DFT results

half-Heusler LuNiSb / r²SCAN / calculated bandgap energy: 0.3 eV
SnGe5 (space group Cm), at p = 1.5 GPa / GGA-PBEsol / average volume per atom: 24 A^3/atom
CoAgRu6 (space group P2/m) / r²SCAN / electronic density of states near the Fermi level (within about 0.2 eV): 0.982 states/eV per atom / spin polarization ratio near the Fermi energy: -8.30 % / max. atomic spin moment m_s: 2.037 Bohr magnetons
MnCoF6 (space group R-3) / GGA-PBEsol (remark: without LO-TO splitting) / top zone-centre optical mode: 544 cm-1
BaSrYVO6 (space group I-4) / r²SCAN / ΔH_f: -3.2 eV per atom
ordered PbSn0.5Si1.5C3 (space group P1) / GGA-PBEsol / average volume per atom: 14 A^3/atom
LiTlO (space group C2/m) / DFT-LDA / calculated bandgap energy: 0.7 eV
ordered SnTe0.25S1.75 (space group P3m1) / evGW0@r²SCAN / calculated E_g (direct): 1.810 eV
GeO2 (space group P21/c) / r²SCAN / lowest ω_opt(Γ) (< 0 if imaginary): 18.43 cm-1
stannite Cu2CdSiTe4 / TASK / calculated bandgap energy: 1.1 eV
C5H9NO3S (space group P1) / optB88-vdW / average volume per atom: 9 A^3/atom [experimental value: volume = 9.70 Å³/atom (298 K, diffraction)]
Si (space group Pm-3m), starting from the Pm-3m structure / r²SCAN / electronic density of states near the Fermi level (within about 0.4 eV): 0.406 states/eV per atom
Y7In2Se3 (space group C2/m), +3% isotropic strain within the (001) plane / GGA-PBEsol / strain energy: 11.22 meV atom⁻¹ / mean biaxial stress (tension positive): 2.210 GPa
NbCo3Si2 (space group P4/mmm) / r²SCAN / electronic density of states near the Fermi level (within about 0.2 eV): 0.409 states/eV per atom / spin polarization ratio near the Fermi energy: 42.98 % / max. atomic spin moment m_s: 0.660 Bohr magnetons
ordered Mg0.5Zn0.5HfPt2 (space group R-3m) / HSE / electronic density of states near the Fermi level (within about 0.2 eV): 0.395 states/eV per atom
BaMgAgGa (space group R3m), at p = 1.5 GPa / r²SCAN+D3(BJ) / electronic density of states near the Fermi level (within about 0.2 eV): 0.584 states/eV per atom / average Fermi velocity: 3.628 10⁵ m/s
SrIn2SnO6 (space group R-3), +1% biaxial strain in the (0001) plane, other dimensions held / HSE / calculated bandgap energy: 3.8 eV
NaTlMnH6 (space group F-43m) / HSE (remark: not the ground state) / max. atomic spin moment m_s: 3.182 Bohr magnetons
CdSiN2 (space group P-6m2) / DFT-LDA / average volume per atom: 14 A^3/atom
ZrRuCo4 (space group F-43m) / DFT-LDA / electronic density of states near the Fermi level (within about 0.2 eV): 1.265 states/eV per atom / spin polarization ratio near the Fermi energy: -43.61 % / max. atomic spin moment m_s: 1.386 Bohr magnetons
Mn2NiMoO6 (space group R3) / SOGGA11 / electronic density of states near the Fermi level (within about 0.2 eV): 0.513 states/eV per atom / spin polarization ratio near the Fermi energy: -61.09 % / max. atomic spin moment m_s: 4.027 Bohr magnetons
Cs2SbF6 (space group Fm-3m) / r²SCAN / average volume per atom: 22 A^3/atom
NaLa2TaO6 (space group P21/c), -1% biaxial strain in the (001) plane / GGA-PBEsol / average volume per atom: 14 A^3/atom
C4H4GaI3N2 (space group P-1), -0.8% biaxial strain in the (001) plane / r²SCAN+D3(BJ) / strain energy: 0.137 meV atom⁻¹ / mean biaxial stress (tension positive): -0.139 GPa